DFT results

At the r2SCAN+rVV10 level, monoclinic WMo$_{2}$SSe$_{5}$ (Cm) shows a cell volume per atom of 20 A^3/atom.

According to SevenNet-l3i5 (machine-learned potential), La3Ag2Al4 (C2/m) has a cell volume per atom of 25 A^3/atom.

At the DFT-PBEsol level, tetragonal RhBi$_{4}$ (P4/nbm) shows a cell volume per atom of 27 A^3/atom.

At the MACE-MPA-0 (machine-learned potential) level, tetragonal NbNi$_{2}$Al$_{5}$ (I4/mmm) shows a cell volume per atom of 14 A^3/atom.

At the PET-MAD-S 1.6 (machine-learned potential) level, LaPo (Fm-3m) shows a cell volume per atom of 36 A^3/atom.

According to AM05, tetragonal CuIn (P4/mmm) has a cell volume per atom of 17 A^3/atom.

According to DFT (r2SCAN), tetragonal PuOCl (P4/nmm) has a cell volume per atom of 18 A^3/atom. In experiments on it, the volume is 18.22 Å³/atom (diffraction).

According to DFT-PBEsol, monoclinic PdCoSb$_{4}$ (P2$_{1}$/c) has a cell volume per atom of 21 A^3/atom.

According to PBEsol+D3(BJ), Mg3CuAl3Ge2 (P-62m) has a cell volume per atom of 17 A^3/atom.

At the MACE-MPA-0 (machine-learned potential) level, monoclinic ordered Zn$_{0.25}$Hg$_{0.75}$S$_{0.5}$Se$_{0.5}$ (C2) shows a cell volume per atom of 27 A^3/atom.

At the SOGGA level, rhombohedral LiLuS$_{2}$ (R-3m) shows a cell volume per atom of 18 A^3/atom.

According to PBEsol+U, NaCuTiF6 (P312) has a cell volume per atom of 12 A^3/atom.

According to HSE06+D3, monoclinic Hf$_{2}$TeSH$_{2}$Br$_{2}$ (Pm) has a cell volume per atom of 20 A^3/atom.

According to DFT (LDA), rhombohedral YGaO$_{3}$ (R-3c) has a cell volume per atom of 11 A^3/atom.

According to EAM (force field), cubic Ni$_{3}$W (Pm-3m) has a cell volume per atom of 12 A^3/atom.

According to MACE-MPA-0+D3(BJ) (machine-learned potential), orthorhombic ordered LaSe$_{1.5}$S$_{0.5}$ (Imm2) has a cell volume per atom of 28 A^3/atom.

At the DFT-PBEsol level, tetragonal LaPdSb$_{2}$ (P4/nmm) shows a cell volume per atom of 25 A^3/atom.

At the DFT-PBEsol level, monoclinic TiSiO$_{4}$ (P2$_{1}$/c) shows a cell volume per atom of 9 A^3/atom.

According to DFT (r2SCAN), tetragonal In$_{3}$AgGa$_{4}$S$_{8}$ (P4/m) has a cell volume per atom of 23 A^3/atom.

At the hybrid DFT (HSE06) level, SrLaAsS (R3m) shows a cell volume per atom of 29 A^3/atom.

According to BEEF-vdW, tetragonal NbNiCuAl (I-4m2) has a cell volume per atom of 14 A^3/atom.

According to DFT (r2SCAN), orthorhombic Ba$_{2}$CaO$_{3}$ (Immm) has a cell volume per atom of 19 A^3/atom.

According to WC, cubic NbAg (Pm-3m) has a cell volume per atom of 17 A^3/atom.

At the SOGGA level, orthorhombic La$_{2}$ZnAg$_{7}$ (Amm2) shows a cell volume per atom of 21 A^3/atom.

According to DFT-PBEsol, monoclinic K$_{4}$Bi$_{3}$SbS$_{4}$Se$_{4}$ (Cm) has a cell volume per atom of 28 A^3/atom.

According to PET-OMat-S (machine-learned potential), Co2PdNi2 (R-3m) has a cell volume per atom of 12 A^3/atom.

At the DFT (r2SCAN) level, hexagonal Au$_{2}$Sn$_{3}$ (P6$_{3}$/mmc) shows a cell volume per atom of 24 A^3/atom.

According to DFT (r2SCAN), monoclinic ZrHgS$_{2}$ (C2/c) has a cell volume per atom of 27 A^3/atom.

According to DFT (r2SCAN), monoclinic CrP$_{2}$ (C2/m) has a cell volume per atom of 13 A^3/atom.

According to r2SCAN+rVV10, monoclinic PbSnSe$_{2}$ (P2$_{1}$/m) has a cell volume per atom of 28 A^3/atom.

At the DFT (r2SCAN) level, tetragonal NiRhAgCu$_{3}$ (I4/mmm) shows a cell volume per atom of 13 A^3/atom.

According to DFT (r2SCAN), tetragonal NbW$_{4}$ (I4/m) has a cell volume per atom of 16 A^3/atom.